C4H2BrIN2 (Pnma): theory against experiment

Volume: calculated: r2SCAN+rVV10 15.69 Å³/atom | expt.: 16.75 Å³/atom (293 K, diffraction)